Relaxed structures from a DFT study of interstitial Co in LiTaO3 (R3c)

They can include metastable forms and reference structures, such as a clean host or a free molecule. Learned potentials proposed many of the starting structures, and made any amorphous part.

A periodic cell (CoLi38O114Ta38, charge +5, atomic moments summing to 1.9 μB), relaxed in r2SCAN with forces of up to 0.11 eV/Å left:
191
Lattice="7.706 10.3812 4.6005 12.8434 -1.483 -4.6005 -5.1374 11.8642 -4.6005" pbc="T T T"
Li 7.703 10.388 -9.151
O 8.335 8.956 -7.53
O 6.107 10.549 -7.511
O 8.625 11.653 -7.532
Li 5.156 8.867 -6.866
Li 10.262 8.909 -6.931
Li 7.734 13.334 -6.894
Ta 10.245 5.909 -6.172
Ta 7.652 10.4 -6.209
Ta 10.288 14.854 -6.189
Ta 2.629 10.351 -6.145
O 1.918 11.892 -5.259
O 12.192 2.986 -5.229
O 9.251 4.59 -5.217
O 6.786 5.725 -5.212
O 11.914 5.704 -5.228
Li 12.848 7.414 -5.222
O 4.51 7.489 -5.242
O 9.62 7.459 -5.227
O 1.561 9.063 -5.198
O 6.7 9.07 -5.218
O 11.833 9.079 -5.225
O -0.92 10.164 -5.193
O 4.218 10.187 -5.212
O 9.338 10.2 -5.229
O 7.076 11.939 -5.224
O 12.198 11.94 -5.218
O 4.141 13.513 -5.23
O 9.286 13.536 -5.213
O 6.797 14.623 -5.24
O 11.925 14.655 -5.209
O 9.609 16.404 -5.225
O 11.8 17.998 -5.247
Li 10.238 2.946 -4.622
Li 2.583 7.412 -4.577
Li 7.71 7.402 -4.576
Li -0.003 11.875 -4.576
Li 10.281 11.909 -4.628
Li 7.715 16.262 -4.615
Li 12.926 16.304 -4.594
Li 5.154 11.871 -4.548
Ta 12.824 4.351 -3.97
Ta 10.202 8.968 -3.972
Ta 10.398 17.763 -3.953
Ta 10.234 -0.013 -3.911
Ta 7.687 4.423 -3.879
Ta 5.165 8.87 -3.851
Ta 2.569 13.343 -3.886
Ta -2.555 13.376 -3.854
Ta 7.719 13.399 -3.915
Ta 12.834 13.377 -3.88
Ta 15.424 17.796 -3.887
Ta 0.003 8.897 -3.795
O 8.55 -0.253 -2.971
O 3.591 3.12 -2.954
O 13.581 5.947 -2.963
O 11.201 7.513 -2.963
O 13.752 8.793 -2.968
O 3.213 14.896 -2.955
O 8.36 14.965 -2.968
O 13.755 17.576 -2.958
O 8.515 17.908 -3.02
O 5.805 1.475 -2.892
O 10.913 1.523 -2.935
O 8.718 3.13 -2.91
O 13.861 3.13 -2.927
O 6.046 4.22 -2.923
O 11.224 4.256 -2.915
O 3.213 5.98 -2.932
O 8.33 5.965 -2.921
O 0.994 7.576 -2.867
O 6.148 7.56 -2.899
O -1.636 8.703 -2.865
O 3.5 8.68 -2.926
O 8.625 8.681 -2.929
O 0.655 10.416 -2.867
O 5.784 10.433 -2.931
O 10.922 10.4 -2.914
O 16.052 10.437 -2.928
O -1.555 12.034 -2.925
O 3.595 12.035 -2.931
O 8.706 12.033 -2.938
O 13.848 12.051 -2.918
O 0.926 13.136 -2.932
O 11.197 13.134 -2.914
O 16.322 13.141 -2.897
O 6.088 13.168 -2.911
O -1.914 14.887 -2.899
O 13.478 14.902 -2.924
O 1.038 16.472 -2.925
O 6.172 16.494 -2.944
O 11.226 16.483 -2.894
O 16.423 16.477 -2.931
O 3.535 17.633 -2.889
O 10.883 19.332 -2.944
Li 10.181 5.867 -2.415
Li 15.515 5.884 -2.441
Li 12.836 10.495 -2.432
Li 0.001 5.914 -2.329
Li 5.142 5.913 -2.274
Li 2.589 10.39 -2.329
Li 7.682 10.362 -2.292
Li 0.018 14.84 -2.278
Li 5.108 14.833 -2.265
Li 15.399 14.834 -2.275
Li 7.708 1.467 -2.246
Li 10.267 14.84 -2.24
Ta 12.844 7.423 -2.073
Li 7.689 19.264 -1.75
Ta 0.017 2.909 -1.608
Ta 10.294 2.906 -1.636
Ta 5.125 2.98 -1.566
Ta 2.609 7.397 -1.574
Ta 7.731 7.393 -1.585
Ta 18.038 7.468 -1.643
Ta 0.002 11.903 -1.573
Ta 5.185 11.905 -1.609
Ta 10.203 11.881 -1.646
Ta 15.387 11.855 -1.586
Ta 2.57 16.29 -1.563
Ta 12.868 16.322 -1.566
Ta 5.142 20.816 -1.553
Ta 7.656 16.279 -1.544
O 11.915 11.605 -0.651
O 9.347 16.123 -0.659
O 4.159 19.44 -0.656
O 1.925 0.035 -0.613
O 4.111 1.644 -0.637
O 1.644 2.747 -0.618
O 6.781 2.737 -0.638
O 4.499 4.494 -0.611
O 9.709 4.525 -0.644
O 1.581 6.082 -0.625
O 6.736 6.077 -0.607
O 4.247 7.198 -0.617
O 9.405 7.202 -0.628
O 1.953 8.946 -0.627
O 7.086 8.922 -0.614
O 17.339 8.952 -0.639
O 4.17 10.545 -0.628
O 9.278 10.531 -0.636
O 14.386 10.497 -0.622
O 19.521 10.538 -0.621
O 6.809 11.634 -0.626
O 1.657 11.672 -0.628
O 17.031 11.652 -0.611
O 4.509 13.393 -0.617
O 9.636 13.389 -0.632
O 14.743 13.376 -0.608
O 1.571 14.992 -0.61
O 6.719 14.984 -0.609
O 11.829 15.009 -0.638
O 4.236 16.08 -0.639
O 1.953 17.847 -0.639
O 7.072 17.838 -0.585
O 1.647 20.556 -0.631
O 12.021 6.211 -0.526
O 14.324 7.297 -0.536
O 12.211 8.751 -0.536
Li 7.672 4.39 0.008
Li 2.584 4.454 0.023
Li 5.181 8.871 -0.024
Li 10.233 8.905 -0.006
Li 15.464 8.934 -0.014
Li 2.562 13.354 0.024
Li 12.814 13.418 -0.02
Li 5.134 17.784 0.029
Li 7.707 13.333 0.053
Co 12.864 7.423 0.601
Ta 2.671 10.41 0.628
Ta 12.803 10.505 0.648
Ta 5.175 5.926 0.72
Ta 10.205 5.862 0.67
Ta 7.749 10.349 0.686
Ta 5.106 14.822 0.75
Ta 10.275 14.833 0.715
O 11.233 7.411 1.578
O 13.627 8.796 1.569
O 8.785 9.012 1.633
O 3.518 5.712 1.683
O 5.781 7.467 1.687
O 3.551 9.073 1.687
O 6.075 10.174 1.663
O 11.212 10.153 1.664
O 8.365 11.876 1.69
O 6.148 13.504 1.671
O 8.631 14.601 1.671
O 5.771 16.36 1.676
Li 5.14 11.892 2.31
Li 10.297 11.893 2.342
Li 7.721 7.421 2.357

A periodic cell (CoLi16O48Ta16, charge +6, atomic moments summing to 2.8 μB), relaxed in r2SCAN with forces of up to 0.12 eV/Å left:
81
Lattice="5.1374 -8.8982 0 -5.1374 -8.8982 0 -5.1374 -2.9661 -9.201" pbc="T T T"
Li -0.016 -11.881 -9.095
Ta -5.152 -14.858 -8.916
Ta -7.791 -10.466 -8.473
Ta -2.496 -10.43 -8.476
Ta -5.178 -5.858 -8.472
O -4.244 -19.519 -7.455
O -1.559 -11.723 -7.456
O -4.219 -10.682 -7.503
O -7.144 -8.843 -7.512
O -4.092 -7.225 -7.508
O -4.517 -4.396 -7.458
O -4.29 -16.036 -7.387
O -6.606 -15 -7.383
O -1.661 -15.017 -7.43
O -4.557 -13.521 -7.379
O -6.752 -11.746 -7.438
O -1.907 -8.883 -7.447
Li -5.152 -8.91 -7.094
Li -2.537 -13.311 -6.877
Li 0.003 -8.984 -6.873
Li -2.645 -4.465 -6.908
Ta -2.476 -16.403 -6.24
Co -5.151 -14.848 -6.221
Ta -5.158 -11.752 -6.237
Ta -2.696 -7.502 -6.241
Ta -0.015 -11.881 -6.118
O -3.576 -14.842 -5.277
O -5.953 -13.485 -5.274
O -0.797 -7.331 -5.282
O -3.618 -17.559 -5.183
O -1.089 -13.192 -5.174
O -3.581 -12.174 -5.182
O -5.827 -10.36 -5.182
O -0.622 -10.291 -5.183
O -3.575 -8.777 -5.188
O -6.069 -7.626 -5.184
O -3.118 -5.92 -5.194
O -3.492 -3.249 -5.159
Li -0.055 -14.812 -4.58
Li -2.537 -10.386 -4.578
Li 2.533 -10.441 -4.571
Ta -5.153 -8.919 -3.865
Li -0.018 -5.938 -3.945
Ta -2.596 -13.315 -3.795
Ta 0.031 -8.929 -3.798
Ta -2.622 -4.504 -3.798
O -1.661 -18.003 -2.896
O -1.59 -14.712 -2.942
O 0.902 -13.594 -2.88
O -1.948 -11.824 -2.88
O -4.163 -10.251 -2.9
O 1.009 -10.234 -2.888
O -1.674 -9.103 -2.935
O -4.487 -7.4 -2.901
O -1.91 -2.939 -2.94
O -4.206 -13.604 -2.802
Li -0.01 -11.878 -2.764
O 0.592 -7.386 -2.813
O -1.567 -5.759 -2.805
Li -2.543 -7.416 -2.287
Li 2.518 -7.405 -2.295
Li -0.019 -3.025 -2.286
Ta -0.018 -14.952 -1.612
Ta -2.666 -10.352 -1.605
Ta 2.637 -10.354 -1.61
Ta -0.018 -5.953 -1.418
O -1.025 -16.217 -0.601
O -0.758 -13.359 -0.638
O 1.624 -11.792 -0.643
O -3.557 -11.671 -0.553
O -0.917 -10.512 -0.635
O 1.936 -8.925 -0.555
O -3.261 -8.849 -0.595
O -3.57 -6.159 -0.551
O -0.906 -1.69 -0.592
O -1.044 -7.264 -0.504
O 1.629 -6.187 -0.5
O -0.637 -4.403 -0.507
Li 0.013 -8.828 -0.135
Li -2.52 -4.539 -0.138
Li 2.459 -4.489 -0.116

A periodic cell (CoLi38O114Ta38, charge +6, atomic moments summing to 2.8 μB), relaxed in r2SCAN:
191
Lattice="7.706 10.3812 4.6005 12.8434 -1.483 -4.6005 -5.1374 11.8642 -4.6005" pbc="T T T"
Li 7.687 10.363 -9.17
O 8.376 8.914 -7.554
O 6.147 10.513 -7.538
O 8.635 11.632 -7.524
Li 10.297 8.902 -6.86
Li 7.752 13.316 -6.936
Li 5.11 8.906 -6.844
Ta 7.72 10.329 -6.212
Ta 2.534 10.376 -6.189
Ta 10.309 14.826 -6.174
Ta 10.276 5.932 -6.076
O 1.466 9.022 -5.267
O 12.216 3.007 -5.214
O 9.287 4.608 -5.158
O 6.771 5.713 -5.215
O 11.916 5.739 -5.157
O 4.489 7.467 -5.214
O 9.623 7.451 -5.158
O 6.689 9.062 -5.221
O 11.838 9.075 -5.212
O -0.964 10.113 -5.237
O 4.184 10.169 -5.214
O 9.353 10.164 -5.23
O 1.915 11.892 -5.189
O 7.056 11.898 -5.25
O 12.207 11.937 -5.203
O 4.124 13.5 -5.22
O 9.276 13.521 -5.215
O 6.758 14.643 -5.206
O 11.972 14.614 -5.243
O 9.674 16.359 -5.218
O 11.862 17.957 -5.189
Li 7.812 16.252 -4.773
Li 10.284 2.95 -4.611
Li 2.561 7.441 -4.568
Li 7.687 7.414 -4.612
Li 12.853 7.43 -4.612
Li -0.012 11.894 -4.551
Li 5.107 11.853 -4.58
Li 10.278 11.872 -4.569
Li 12.822 16.289 -4.552
Ta 7.678 13.262 -3.969
Ta 10.256 -0.057 -3.899
Ta 7.667 4.432 -3.866
Ta 12.877 4.423 -3.865
Ta 5.099 8.941 -3.899
Ta 10.28 8.939 -3.864
Ta 2.56 13.327 -3.883
Ta 10.295 17.8 -3.883
Ta 0.005 8.979 -3.836
Ta -2.548 13.342 -3.843
Ta 12.838 13.367 -3.843
Ta 15.336 17.759 -3.836
O 0.962 7.568 -2.953
O 16.347 13.179 -2.953
O 8.305 14.894 -2.954
O 1.045 16.509 -2.954
O 8.619 -0.23 -2.909
O 5.76 1.52 -2.928
O 10.929 1.498 -2.917
O 3.549 3.121 -2.907
O 8.697 3.116 -2.917
O 13.878 3.113 -2.909
O 6.032 4.221 -2.91
O 11.209 4.217 -2.92
Li 10.274 5.931 -2.903
O 3.186 5.984 -2.923
O 8.323 5.981 -2.922
O 13.503 5.974 -2.917
O 6.107 7.581 -2.917
O 11.292 7.597 -2.919
O -1.644 8.685 -2.886
O 3.461 8.698 -2.939
O 8.624 8.708 -2.916
O 13.787 8.716 -2.917
O 0.663 10.431 -2.908
O 5.765 10.446 -2.909
O 10.914 10.461 -2.909
O 16.077 10.45 -2.939
O -1.534 12.007 -2.926
O 3.574 12.043 -2.901
O 8.712 12.048 -2.928
O 13.863 12.043 -2.922
O 6.065 13.133 -2.934
O 0.928 13.15 -2.9
O 11.202 13.161 -2.909
O -1.908 14.86 -2.908
O 3.241 14.906 -2.921
O 13.486 14.912 -2.926
O 11.265 16.471 -2.901
O 16.419 16.482 -2.886
O 8.589 17.6 -2.919
O 13.751 17.604 -2.909
O 10.903 19.316 -2.899
O 5.97 16.591 -2.816
O 3.679 17.679 -2.816
O 5.766 19.118 -2.817
Li 7.689 1.477 -2.271
Li -0.007 5.909 -2.262
Li 5.087 5.905 -2.336
Li 15.426 5.92 -2.271
Li 7.71 10.397 -2.271
Li 12.845 10.435 -2.334
Li -0.051 14.805 -2.281
Li 5.141 14.758 -2.338
Li 10.313 14.797 -2.311
Li 15.398 14.848 -2.26
Li 7.767 19.321 -2.34
Li 2.591 10.401 -2.244
Ta 10.292 2.862 -1.663
Ta 7.607 7.45 -1.664
Ta 12.924 7.482 -1.664
Ta 7.822 16.227 -1.692
Ta 2.439 16.257 -1.69
Co 5.139 17.795 -1.659
Ta 5.118 2.938 -1.573
Ta 2.52 7.428 -1.612
Ta 18.003 7.386 -1.587
Ta 5.152 11.896 -1.588
Ta 10.261 11.895 -1.572
Ta 15.449 11.899 -1.611
Ta 0.032 2.946 -1.533
Ta 0.001 11.902 -1.532
Ta 12.807 16.293 -1.533
O 9.538 4.458 -0.655
O 11.921 6.03 -0.656
O 9.367 7.306 -0.656
O 4.513 13.498 -0.667
O 4.343 16.436 -0.717
O 6.712 17.788 -0.718
O 4.36 19.163 -0.718
O 1.728 20.489 -0.666
O 1.899 -0.006 -0.596
O 4.101 1.604 -0.643
O 1.665 2.739 -0.602
O 6.763 2.721 -0.619
O 4.504 4.487 -0.615
O 1.558 6.098 -0.63
O 6.734 6.105 -0.605
O 4.208 7.22 -0.648
O 14.502 7.202 -0.619
O 12.195 8.912 -0.606
O 17.356 8.919 -0.613
O 1.937 8.956 -0.622
O 7.061 8.957 -0.62
O 14.423 10.543 -0.648
O 19.541 10.534 -0.613
O 4.147 10.572 -0.613
O 9.251 10.578 -0.618
O 17.062 11.642 -0.621
O 1.656 11.658 -0.613
O 6.774 11.674 -0.589
O 11.908 11.653 -0.614
O 9.611 13.441 -0.642
O 14.777 13.398 -0.63
O 1.624 14.994 -0.597
O 11.816 14.982 -0.599
O 6.672 15.057 -0.638
O 9.319 16.156 -0.594
O 1.997 17.838 -0.638
Li 7.601 4.385 -0.164
Li 10.272 9.019 -0.172
Li 2.574 4.442 0.027
Li 5.144 8.928 0.022
Li 15.434 8.879 0.021
Li 2.596 13.338 0.03
Li 12.836 13.344 0.031
Li 7.736 13.342 0.051
Ta 10.275 5.932 0.236
Ta 5.079 5.998 0.633
Ta 12.929 10.398 0.633
Li 5.134 17.798 0.59
Ta 2.626 10.392 0.702
Ta 7.693 10.397 0.718
Ta 5.204 14.786 0.764
Ta 10.26 14.813 0.755
O 11.206 10.122 1.647
O 3.51 5.711 1.673
O 5.772 7.462 1.665
O 8.719 9.018 1.681
O 3.595 9.064 1.692
O 13.851 9.066 1.665
O 6.074 10.164 1.7
O 8.356 11.9 1.701
O 6.133 13.491 1.692
O 8.598 14.603 1.675
O 5.774 16.362 1.713
Li 7.642 7.446 2.255
Li 10.28 11.921 2.321
Li 5.145 11.835 2.355
Ta 10.29 9.039 2.909

A periodic cell (CoLi16O48Ta16, charge +7), relaxed in r2SCAN with forces of up to 0.30 eV/Å left:
81
Lattice="5.1374 -8.8982 0 -5.1374 -8.8982 0 -5.1374 -2.9661 -9.201" pbc="T T T"
Ta -5.248 -14.814 -8.572
Co -2.564 -13.3 -8.583
Ta -2.531 -10.229 -8.576
Ta -5.061 -5.981 -8.581
Ta -7.707 -10.33 -8.455
O -1.787 -14.688 -7.608
O -4.151 -13.292 -7.604
O -1.751 -11.94 -7.608
O -4.225 -19.513 -7.486
O -4.076 -15.98 -7.511
O -6.788 -14.98 -7.514
O -6.623 -11.64 -7.5
O -4.124 -10.676 -7.513
O -1.894 -8.826 -7.506
O -7.093 -8.748 -7.509
O -4.154 -7.23 -7.511
O -4.639 -4.368 -7.538
Li -5.11 -17.775 -6.907
Li -7.687 -13.275 -6.908
Li -5.165 -8.866 -6.917
Li -2.569 -13.313 -6.293
Ta -2.569 -7.375 -6.188
Ta -2.596 -16.282 -6.122
Ta 0.006 -11.851 -6.112
Ta -5.12 -11.803 -6.116
O -6.139 -13.19 -5.276
O -0.692 -10.291 -5.262
O -6.035 -7.558 -5.254
O -3.597 -17.588 -5.234
O -5.754 -10.289 -5.217
O -3.562 -8.711 -5.232
O -0.922 -7.561 -5.221
O -3.234 -5.849 -5.234
O -3.501 -3.16 -5.215
O -3.163 -14.748 -5.121
O -1.024 -13.128 -5.128
O -3.511 -12.073 -5.119
Li -7.705 -10.343 -5.125
Li -5.1 -14.771 -4.606
Li -0.032 -14.773 -4.612
Li -2.572 -10.38 -4.604
Ta -5.06 -8.807 -3.933
Ta -0.078 -8.812 -3.936
Ta -2.565 -4.501 -3.937
Ta -2.564 -13.298 -3.733
O -1.666 -17.87 -2.974
O 0.927 -10.244 -2.975
O -1.829 -2.919 -2.976
O 0.981 -13.518 -2.879
O -4.154 -10.133 -2.883
O -1.669 -9.046 -2.908
O 0.621 -7.371 -2.886
O -4.461 -7.306 -2.917
O -1.558 -5.77 -2.925
O -1.542 -14.613 -2.807
O -4.211 -13.54 -2.818
O -1.938 -11.757 -2.821
Li -2.587 -16.184 -2.431
Li -0.059 -11.88 -2.419
Li -5.053 -11.845 -2.439
Li -2.565 -7.371 -2.238
Ta 2.567 -10.356 -2.058
Ta 0.076 -14.835 -1.605
Ta -2.567 -10.248 -1.603
Ta -0.078 -5.928 -1.605
O -0.97 -16.139 -0.578
O -0.553 -13.228 -0.616
O -3.637 -11.611 -0.62
O -0.93 -10.498 -0.558
O -3.203 -8.782 -0.581
O -1.029 -7.218 -0.584
O 1.626 -6.183 -0.605
O -3.479 -6.108 -0.567
O -0.686 -4.374 -0.587
O 1.685 -11.51 -0.53
O 1.994 -8.997 -0.527
O -1.115 -1.616 -0.531
Li -2.561 -13.297 -0.222
Li 2.534 -13.353 -0.011
Li -5.067 -8.862 -0.007
Li -0.031 -8.798 -0.021

A periodic cell (CoLi38O114Ta38, charge +7), relaxed in r2SCAN:
191
Lattice="7.706 10.3812 4.6005 12.8434 -1.483 -4.6005 -5.1374 11.8642 -4.6005" pbc="T T T"
Li 7.695 10.393 -9.164
O 8.33 8.957 -7.523
O 6.109 10.555 -7.511
O 8.623 11.654 -7.53
Li 5.144 8.881 -6.874
Li 10.263 8.912 -6.919
Li 7.722 13.339 -6.887
Ta 10.238 5.913 -6.178
Ta 7.654 10.404 -6.21
Ta 10.288 14.853 -6.185
Ta 2.607 10.368 -6.148
O 12.189 2.992 -5.227
O 9.249 4.597 -5.213
O 6.783 5.728 -5.21
O 11.909 5.707 -5.226
Li 12.843 7.42 -5.186
O 4.504 7.498 -5.246
O 9.619 7.46 -5.221
O 1.56 9.071 -5.185
O 6.697 9.078 -5.212
O 11.827 9.086 -5.219
O -0.922 10.17 -5.187
O 4.206 10.187 -5.22
O 9.335 10.198 -5.224
O 1.908 11.903 -5.248
O 7.075 11.943 -5.222
O 12.198 11.942 -5.212
O 4.135 13.517 -5.227
O 9.282 13.543 -5.206
O 6.79 14.628 -5.234
O 11.921 14.655 -5.205
O 9.604 16.405 -5.227
O 11.792 18.004 -5.232
Li 10.241 2.949 -4.611
Li 2.574 7.422 -4.593
Li 7.702 7.408 -4.576
Li -0.005 11.874 -4.587
Li 5.149 11.876 -4.562
Li 10.275 11.908 -4.61
Li 7.699 16.272 -4.622
Li 12.903 16.314 -4.594
Ta 12.821 4.353 -3.963
Ta 10.203 8.969 -3.965
Ta 10.232 -0.011 -3.908
Ta 7.685 4.429 -3.877
Ta 5.153 8.877 -3.864
Ta -2.558 13.377 -3.858
Ta 2.566 13.35 -3.886
Ta 7.714 13.393 -3.907
Ta 12.833 13.379 -3.877
Ta 10.369 17.76 -3.948
Ta 15.414 17.803 -3.889
Ta -0.001 8.901 -3.79
O 8.549 -0.242 -2.965
O 3.591 3.121 -2.952
O 13.572 5.947 -2.96
O 11.197 7.518 -2.958
O 13.747 8.785 -2.961
O 8.353 14.965 -2.961
O 13.749 17.583 -2.952
O 8.509 17.886 -3.007
O 5.795 1.479 -2.892
O 10.908 1.526 -2.932
O 8.712 3.135 -2.904
O 13.857 3.129 -2.924
O 6.044 4.218 -2.917
O 11.216 4.258 -2.914
O 3.211 5.978 -2.921
O 8.322 5.969 -2.913
O 0.988 7.573 -2.864
O 6.145 7.571 -2.902
O -1.643 8.709 -2.86
O 3.49 8.681 -2.928
O 8.62 8.684 -2.922
O 0.654 10.418 -2.858
O 5.77 10.437 -2.93
O 10.916 10.403 -2.908
O 16.048 10.437 -2.92
O -1.556 12.035 -2.926
O 3.587 12.042 -2.924
O 8.706 12.038 -2.933
O 13.849 12.054 -2.916
O 0.923 13.145 -2.923
O 11.196 13.134 -2.908
O 16.321 13.142 -2.902
O 6.082 13.166 -2.908
O -1.921 14.888 -2.895
O 3.213 14.898 -2.947
O 13.469 14.907 -2.917
O 1.032 16.479 -2.915
O 6.171 16.512 -2.944
O 11.219 16.485 -2.894
O 16.413 16.48 -2.923
O 3.531 17.642 -2.885
O 10.865 19.338 -2.941
Li 10.187 5.874 -2.431
Li 15.5 5.891 -2.438
Li 12.833 10.484 -2.439
Li 7.707 1.48 -2.254
Li 0.001 5.916 -2.322
Li 5.145 5.918 -2.273
Li 2.583 10.392 -2.323
Li 7.689 10.375 -2.286
Li 0.012 14.845 -2.271
Li 5.116 14.834 -2.275
Li 10.263 14.831 -2.261
Li 15.393 14.836 -2.277
Ta 12.837 7.417 -2.048
Li 7.707 19.282 -1.754
Ta 0.01 2.914 -1.607
Ta 10.293 2.907 -1.633
Ta 5.115 2.983 -1.568
Ta 2.604 7.397 -1.58
Ta 7.718 7.402 -1.586
Ta 18.021 7.466 -1.638
Ta -0.003 11.906 -1.577
Ta 5.179 11.904 -1.607
Ta 10.211 11.88 -1.635
Ta 15.389 11.866 -1.588
Ta 2.565 16.291 -1.574
Ta 7.669 16.29 -1.55
Ta 12.866 16.324 -1.569
Ta 5.136 20.812 -1.547
O 1.926 0.039 -0.619
O 4.103 1.645 -0.637
O 6.775 2.741 -0.634
O 1.64 2.753 -0.613
O 4.497 4.497 -0.605
O 9.689 4.526 -0.638
O 1.572 6.089 -0.622
O 6.727 6.084 -0.606
O 4.24 7.201 -0.613
O 9.396 7.217 -0.619
O 1.95 8.949 -0.626
O 7.08 8.93 -0.61
O 17.336 8.953 -0.632
O 9.267 10.542 -0.632
O 14.393 10.504 -0.617
O 19.519 10.545 -0.62
O 4.16 10.553 -0.62
O 6.8 11.64 -0.62
O 11.912 11.594 -0.637
O 1.649 11.673 -0.621
O 17.034 11.655 -0.614
O 4.505 13.398 -0.616
O 9.639 13.397 -0.63
O 14.745 13.38 -0.605
O 1.566 15 -0.607
O 6.714 15.001 -0.619
O 11.83 15.018 -0.628
O 4.239 16.084 -0.644
O 9.35 16.131 -0.647
O 1.955 17.846 -0.627
O 7.072 17.85 -0.587
O 4.155 19.441 -0.645
O 1.644 20.554 -0.631
O 11.995 6.211 -0.526
O 14.312 7.289 -0.527
O 12.221 8.756 -0.525
Li 7.677 4.404 -0.052
Li 2.58 4.453 0.025
Li 5.169 8.883 -0.011
Li 10.239 8.932 -0.021
Li 15.456 8.914 -0.015
Li 7.707 13.338 0.038
Li 2.559 13.361 0.02
Li 12.815 13.399 0.008
Li 5.137 17.792 0.007
Co 12.845 7.417 0.607
Ta 2.658 10.411 0.635
Ta 5.167 5.932 0.723
Ta 10.193 5.873 0.654
Ta 7.738 10.356 0.694
Ta 12.829 10.483 0.653
Ta 5.105 14.829 0.736
Ta 10.274 14.834 0.714
O 11.234 7.42 1.593
O 13.647 8.811 1.595
O 8.782 9.017 1.638
O 3.512 5.715 1.684
O 5.776 7.469 1.695
O 3.549 9.073 1.688
O 11.213 10.131 1.658
O 6.068 10.175 1.669
O 8.358 11.881 1.695
O 6.149 13.514 1.667
O 8.63 14.604 1.674
O 5.765 16.369 1.673
Li 7.718 7.428 2.348
Li 5.138 11.886 2.313
Li 10.288 11.883 2.332

A periodic cell (CoLi16O48Ta16, charge +5, atomic moments summing to 3.8 μB), relaxed in r2SCAN with forces of up to 0.11 eV/Å left:
81
Lattice="5.1374 -8.8982 0 -5.1374 -8.8982 0 -5.1374 -2.9661 -9.201" pbc="T T T"
Li -2.59 -16.33 -9.192
Li -5.179 -11.792 -9.187
Ta -5.009 -5.916 -8.584
Ta -5.232 -14.844 -8.516
Co -2.581 -13.289 -8.515
Ta -7.72 -10.335 -8.451
Ta -2.594 -10.204 -8.55
O -1.782 -14.665 -7.62
O -1.763 -11.937 -7.605
O -4.246 -19.494 -7.505
O -4.116 -16.049 -7.51
O -6.803 -14.976 -7.505
O -4.294 -13.283 -7.543
O -6.674 -11.636 -7.483
O -4.162 -10.591 -7.515
O -7.096 -8.75 -7.522
O -1.894 -8.808 -7.514
O -4.151 -7.218 -7.517
O -4.555 -4.368 -7.534
Li -5.121 -17.788 -6.9
Li -7.692 -13.269 -6.916
Li -5.184 -8.847 -6.927
Li -2.605 -13.307 -6.264
Ta -2.57 -7.378 -6.195
Ta -2.62 -16.289 -6.141
Ta 0.034 -11.871 -6.141
Ta -5.127 -11.806 -6.149
O -6.14 -13.173 -5.258
O -0.66 -10.305 -5.265
O -6.05 -7.56 -5.276
O -3.584 -17.6 -5.223
O -1.027 -13.125 -5.159
O -5.76 -10.284 -5.218
O -3.551 -8.714 -5.23
O -0.929 -7.576 -5.22
O -3.244 -5.861 -5.228
O -3.493 -3.157 -5.212
O -3.176 -14.75 -5.143
O -3.516 -12.055 -5.133
Li -7.692 -10.35 -5.077
Li -5.106 -14.779 -4.608
Li -0.05 -14.78 -4.609
Li -2.556 -10.38 -4.605
Ta -5.056 -8.821 -3.95
Ta -0.057 -8.833 -3.922
Ta -2.579 -4.517 -3.941
Ta -2.577 -13.299 -3.747
O -1.666 -17.857 -2.98
O -1.832 -2.925 -2.991
O 0.973 -13.509 -2.886
O -1.925 -11.757 -2.852
O 0.964 -10.225 -2.939
O -4.151 -10.128 -2.891
O -1.668 -9.054 -2.926
O 0.617 -7.368 -2.899
O -4.476 -7.304 -2.931
O -1.572 -5.775 -2.918
O -1.551 -14.611 -2.833
O -4.223 -13.53 -2.835
Li -2.598 -16.18 -2.441
Li -0.042 -11.87 -2.39
Li -5.059 -11.824 -2.379
Li -2.581 -7.383 -2.239
Ta 2.645 -10.356 -2.015
Ta 0.053 -14.848 -1.592
Ta -2.532 -10.258 -1.598
Ta -0.096 -5.917 -1.595
O -0.983 -1.636 -0.65
O -0.981 -16.127 -0.566
O -0.556 -13.221 -0.633
O -3.577 -11.651 -0.637
O -0.92 -10.516 -0.566
O -3.199 -8.79 -0.597
O -1.014 -7.23 -0.582
O 1.639 -6.164 -0.64
O -3.475 -6.112 -0.596
O -0.67 -4.386 -0.565
O 1.711 -11.511 -0.5
O 1.998 -9 -0.5
Li -2.545 -13.303 -0.21
Li -5.079 -8.864 -0.055
